{"compound": "intermetallic MoCr7", "space_group": "I4/mmm", "method": "SCAN+rVV10", "volume [Å³ per atom]": 11.7}
{"compound": "ordered Ba0.5Sr0.5AgP", "space_group": "P-3m1", "method": "r²SCAN", "volume [Å³ per atom]": 24.7}
{"compound": "Ba3As2P4N8O6", "space_group": "P-1", "system": "-2.4% uniaxial strain along [001]", "method": "r²SCANh", "volume [Å³ per atom]": 13.5}
{"compound": "Cd3Sn2S3Se2", "space_group": "R3m", "system": "at 2 GPa", "method": "r²SCAN", "volume [Å³ per atom]": 22.4}
{"compound": "calcium metagermanate perovskite", "space_group": "Pnma", "system": "-0.5% uniaxial strain along [001]", "method": "PBEsol", "volume [Å³ per atom]": 10.4, "observed": "unstrained CaGeO3 (Pnma): volume 10.32 Å³/atom (diffraction)"}
{"compound": "intermetallic Pt3Ni2Au", "space_group": "P4/mmm", "system": "at 10 GPa", "method": "SevenNet-0 (machine-learned potential)", "volume [Å³ per atom]": 14.0}
{"compound": "ordered Sr0.5Ca0.5Al0.5Ga0.5", "space_group": "F-43m", "method": "HSEsol", "volume [Å³ per atom]": 26.8}
{"compound": "CsAcSeTe", "space_group": "R3m", "system": "-2.4% uniaxial strain along [0001]", "method": "HSE06", "volume [Å³ per atom]": 42.0}
{"compound": "Hg3Sb2Cl2", "space_group": "P-1", "method": "rVV10", "volume [Å³ per atom]": 34.1}
{"compound": "Ca2Cu4SeO3", "space_group": "Cm", "method": "PBEsol", "volume [Å³ per atom]": 13.7}
{"compound": "ordered Mg0.4Cd0.4Zn0.2S", "space_group": "I-4m2", "method": "r²SCAN", "volume [Å³ per atom]": 23.1}
{"compound": "intermetallic Zr8AgAuIn2", "space_group": "C2/m", "system": "+3% biaxial strain in the (001) plane", "method": "HSE06", "volume [Å³ per atom]": 21.9}
{"compound": "Sc3Tl2InS6", "space_group": "C2/m", "method": "r²SCAN+rVV10", "volume [Å³ per atom]": 22.7}
{"compound": "InGa2BAs4", "space_group": "Pm", "method": "r²SCAN", "volume [Å³ per atom]": 21.7}
{"compound": "Nb2Si3C5", "space_group": "R3m", "method": "PET-OMAD-S (machine-learned potential)", "volume [Å³ per atom]": 11.8}
{"compound": "dysprosium platinum silicide (DyPtSi3)", "space_group": "I4mm", "method": "PBEsol", "volume [Å³ per atom]": 17.1}
{"compound": "In3Al2SbS6", "space_group": "C2/m", "method": "r²SCAN", "volume [Å³ per atom]": 22.1}
{"compound": "Au2O3", "space_group": "Fdd2", "method": "LDA", "volume [Å³ per atom]": 12.6, "observed": "volume 12.95 Å³/atom (diffraction)"}
{"compound": "zinc thorium nitride (ZnThN2)", "space_group": "Pmmn", "method": "PET-OMat-S+D3(BJ) (machine-learned potential)", "volume [Å³ per atom]": 15.3}
{"compound": "lanthanum yttrium tantalum oxide (LaYTa2O8)", "space_group": "C2", "method": "SG4", "volume [Å³ per atom]": 12.8}
{"compound": "titanium iron nickel silicide (TiFeNiSi2)", "space_group": "I-4m2", "method": "MACE-MPA-0 (machine-learned potential)", "volume [Å³ per atom]": 13.2}
{"compound": "β1-Cu3Al", "space_group": "Fm-3m", "method": "LDA", "volume [Å³ per atom]": 11.6}
{"compound": "intermetallic Fe6Co4NiPd", "space_group": "C2/m", "method": "EAM (force field)", "remark": "doubtful: it relaxed to a cell whose proportions differ from the given one's by over 8%", "volume [Å³ per atom]": 11.7}
{"compound": "intermetallic CdYZn4", "space_group": "P6/mmm", "method": "HSE06", "volume [Å³ per atom]": 18.8}
{"compound": "Pb2SbAsO4I2", "space_group": "Amm2", "method": "rSCAN", "volume [Å³ per atom]": 21.3}
{"compound": "intermetallic TaNb3Mo3Pt", "space_group": "Pmmm", "method": "r²SCAN+D3(BJ)-ATM", "volume [Å³ per atom]": 16.5}
{"compound": "YAgGa2Al", "space_group": "I-4m2", "method": "r²SCAN", "volume [Å³ per atom]": 18.9}
{"compound": "D022 vanadium trialuminide", "method": "r²SCAN+rVV10", "volume [Å³ per atom]": 14.4}
{"compound": "zirconium molybdenum sulfide (ZrMo2S8)", "space_group": "P-3m1", "method": "HSE06+D3(BJ)", "volume [Å³ per atom]": 23.7}
{"compound": "intermetallic Ti2Cu5Pd", "space_group": "I4/mmm", "method": "HSE06", "remark": "doubtful", "volume [Å³ per atom]": 13.9}
{"compound": "strontium indium tin oxide (SrIn2SnO6)", "space_group": "R-3", "method": "MACE-MPA-0+D3(BJ) (machine-learned potential)", "volume [Å³ per atom]": 15.8}
{"compound": "Co2FeAl", "space_group": "Fm-3m", "system": "-3% biaxial strain in the (001) plane", "method": "SevenNet-0 (machine-learned potential)", "volume [Å³ per atom]": 11.4}